First-principles data

At the optB88-vdW level, the (001) surface of cubic SnRh [No. 198] (5.1 Å thin film) shows a work function Φ of 4.6 eV.
At the PBEsol level, the (11-20) surface of In2NAs [P3m1] (3.9 Å film) shows a surface energy per unit area of 0.3 J/m2.
At the PET-OMat-S (machine-learned potential) level, cattierite (CoS2) shows an atomic volume of 14 Å^3/atom. As measured, it has a volume of 14.16 Å³/atom (295 K, diffraction).
At the PBE0@PBE level, the (010) surface of orthorhombic Al3AsSb2 [No. 44] (19.0 Å thin film) shows an E_vac − E_CBM of 3.8 eV.
At the PBE level, the (001) surface of BaAg2SnS4 [I222] (4.2 Å film) shows an E_vac − E_CBM of 3.8 eV.
According to PBE, monoclinic InGaO3 [No. 8] (remark: doubtful: it includes the strain energy of another functional's geometry) has a ΔHf of -1.6 eV per atom.
At the PBE level, the (100) surface of tetragonal WGeSi [No. 107] (4.9 Å thin film) shows a work function Φ of 4.8 eV.
According to r2SCAN+rVV10, orthorhombic YbSi [No. 63] (remark: doubtful: it includes the strain energy of another functional's geometry) has a ΔHf of -0.7 eV per atom. Measurements on it find a formation enthalpy of -102.2 kJ/mol (298 K, Knudsen effusion mass spectrometry and weight loss).
According to PET-OMat-S+D3(BJ) (machine-learned potential), Cl substituting for S (site 2 of 3) in HfSnS3Se [P3m1] (1 in 12) has a substitutional energy of -0.3 eV.
According to PBEsol, the Ni_Co defect (site 6 of 7) in orthorhombic Cu3Co7 [No. 38] (doped with 7.14% nickel) has an average DOS within approximately ±0.4 eV of the Fermi level of 0.919 states/eV per atom, a spin polarization ratio near the Fermi energy of -58.33 %, a total magnetic moment per cell of 21.18 μ_B and a maximum local spin moment of 1.656 μ_B.
According to PBE, cubic ScLu3S4 [No. 221] has a theoretical density of 7.569 g/cc, an avg. NN distance rNN of 2.675 angstrom, an a of 5.350 angstrom, an average distance between Sc and its 6 nearest neighbours of 2.675 angstrom and an average distance between Lu and its 6 nearest neighbours of 2.675 angstrom.
According to PET-OMat-S (machine-learned potential), the (100) surface of orthorhombic VTiSi2 [No. 71] (3.4 Å thin film) has a surface energy per unit area of 1.8 J/m2.
At the PBEsol level, the (010) surface of orthorhombic ordered In0.5Al0.5N [No. 26] (11.5 Å thin film) shows a surface energy per unit area of 1.6 J/m2.
At the PBE+D3(BJ) level, a sheet of GeS2 [P42/nmc] (3 layers) shows a cleavage energy of 0.3 J/m2.
At the PET-OMat-S (machine-learned potential) level, the V_Ge (q = 0) defect (site 10 of 13) in rhombohedral Ge13Si [No. 160] (supercell of 42 atoms, under germanium-rich conditions) shows a ΔEf of 2.4 eV.
According to PBEsol, tetragonal ordered ZnTe0.5Se0.5 [No. 115] has a calculated electronic band gap of 0.9 eV. When ZnTe0.5Se0.5 (alloy, F-43m) is measured, the band gap is 2.12 eV.
According to HSE06@PBE, the (10-10) surface of hexagonal Li3N [No. 191] (12.5 Å thin film) has an ionization potential (IP) of 3.6 eV.
At the PBEsol level, a sheet of Zn3PbSi2Cl18 shows a calculated electronic band gap of 1.5 eV.
According to r2SCAN, monoclinic Mo2WHf5N8 [No. 6] has an average DOS within approximately ±0.4 eV of the Fermi level of 0.276 states/eV per atom and an alloy formation enthalpy from the Pmn21 parent compounds W3MoN4 and Hf3MoN4 of -81.94 meV atom⁻¹.
At the GFN1-xTB (tight binding) level, NbVW2S7Se [Pm] shows an average DOS within approximately ±0.4 eV of the Fermi level of 0.655 states/eV per atom and a highest Gamma-point phonon wavenumber of the calculated cell of 400.9 cm^-1.
At the HSE06@PBE level, the (10-10) surface of trigonal Ga5InAs6 [No. 157] (12.1 Å thin film) shows a calculated direct gap Eg,dir of 1.784 eV.
According to SCAN, orthorhombic TiZrMgO5 [No. 38] has a calculated electronic band gap of 3.4 eV.
At the r2SCAN level, tetragonal Al4ZnNi [No. 97] shows a calculated electronic band gap of 0.0 eV.
According to PBE+D3(BJ), MgIn2Se4 [R-3m] has a calculated electronic band gap of 0.4 eV.
According to PBE, monoclinic Tl3AsSe2S [No. 8] has an atomic volume of 31 Å^3/atom.
At the optB88-vdW level, orthorhombic ReMoS4 [No. 51] (remark: doubtful: it includes the strain energy of another functional's geometry) shows a ΔHf of -0.7 eV per atom.
At the PBE level, the (0001) surface of hcp Ni [P63/mmc] (14.3 Å film) shows an avg. NN distance rNN of 2.475 angstrom, an extent of the slab's atomic coordinates along the surface normal of 12.21 angstrom and a minimum atomic pair distance r_min of 2.470 angstrom.
According to PBE+D3(BJ), a two-dimensional crystal of trigonal VSSe [No. 156] (layer count 2) has an avg. NN distance rNN of 2.381 angstrom, a thickness excluding van der Waals radii of 8.779 angstrom and a mean interlayer spacing ⟨d⟩ of 5.630 angstrom.
According to PBE, the N_i (q = 0) defect in monoclinic Ir3RhO8 [No. 10] (24 atoms per supercell, pure elements as reference) has a ΔEf of 3.9 eV.
According to PBE, orthorhombic Ga2InSb3 [No. 44] (remark: without LO-TO splitting) has an ω_max(Γ) of 203 cm^-1.
According to r2SCAN, the (010) surface of monoclinic Cu2GeS3 (11.2 Å thin film) has a surface energy per unit area of 0.5 J/m2.
According to PBE+D3(BJ), hexagonal Al2Bi2Cu2S3Cl8 [No. 176] has a calculated electronic band gap of 1.2 eV.